DFT results

When Pb2SnMg2Se5 (lead tin magnesium selenide) in I4mm, tetragonal is calculated with HSE06, the calculated band gap is 1.00 eV.
We ran r2SCAN on AlB4P5 in R3m, rhombohedral and found that its calculated band gap is 0.00 eV.
When Hg4Zn2S3Te3 in P3m1, trigonal (at 1.5 GPa) is calculated with r2SCAN, the calculated band gap is 0.00 eV.
When Au7Ni2 intermetallic in P-31m, trigonal is calculated with TM, the calculated band gap is 0.00 eV.
We ran LAK on lutetium pyrosilicate (Lu2Si2O7) in C2/m, monoclinic and found that its calculated band gap is 5.24 eV. In the lab, Lu2Si2O7 (C2/m) shows an optical gap of 7.15 eV (10 K, exciton peak in synchrotron VUV luminescence excitation).
When ZrCo7 intermetallic in Fm-3m, cubic is calculated with OFR2, the calculated band gap is 0.00 eV.
When Pd8TeSe in C2, monoclinic (+2% biaxial strain in the (001) plane) is calculated with HSE06, the calculated band gap is 0.00 eV.
We ran PBEsol on CaWF6 in Fm-3m and found that its calculated band gap is 0.00 eV.
We ran HSE06 on YBa2Ag3O6 in P4/mmm (at 4 GPa) and found that its calculated band gap is 0.00 eV.
When CaPdS2O in Cmcm, orthorhombic (on the lattice of SrPdS2O) is calculated with HSE06, the calculated band gap is 0.00 eV.
When C2HgN2 in I-42d, tetragonal is calculated with RS-DDH, the calculated band gap is 8.06 eV.
We ran HSE06+D3 on C6H12 in P2_1/c, monoclinic and found that its calculated band gap is 8.09 eV.
When Ti3Sn intermetallic in Pm-3m, cubic (-0.8% biaxial strain in the (001) plane) is calculated with vdW-DF2, the calculated band gap is 0.00 eV.
When MgCdSn2O4 (magnesium cadmium tin oxide) in Pmm2, orthorhombic is calculated with HSE06+D3, the calculated band gap is 0.93 eV.
We ran r2SCAN on RbAlSe2O8 in P-3m1, trigonal (at 16 GPa) and found that its calculated band gap is 4.31 eV.
We ran r2SCAN on alpha-cobalt in P6_3/mmc, hexagonal (spins parallel) and found that its calculated band gap is 0.00 eV. Experiment gives Co (P63/mmc) a band gap of 0 eV (a metal, no gap).
When Hf2ZrGeO8 in Cmmm, orthorhombic is calculated with M06-SX, the calculated band gap is 4.69 eV.
We ran r2SCAN+D3(BJ) on Nb2SSe3 in P3m1 and found that its calculated band gap is 0.00 eV.
We ran HSE06 on Sr4Zn in I4/mmm (+2.4% biaxial strain in the (100) plane) and found that its calculated band gap is 0.00 eV.
We ran M06-SX on C14H22CuN4 in P-1 (at 0.5 GPa) and found that its calculated band gap is 3.90 eV.
We ran PBEsol on spinel-type dilithium molybdate and found that its calculated band gap is 3.95 eV.
We ran r2SCAN+SOC on Fe2InSi (iron indium silicide) in P4/mmm, tetragonal (on the lattice of Fe2AlSi) and found that its calculated band gap is 0.00 eV.
When α-krypton difluoride (at 2 GPa) is calculated with HSE06+D3, the calculated band gap is 5.22 eV.
We ran DD-r2SCANH on CdI2-type nickel dioxide (+1.12% shear strain between [11-20] and [1-100]) (remark: doubtful: the k-points may have missed a band edge, or a crossing of bands) and found that its calculated band gap is 2.21 eV.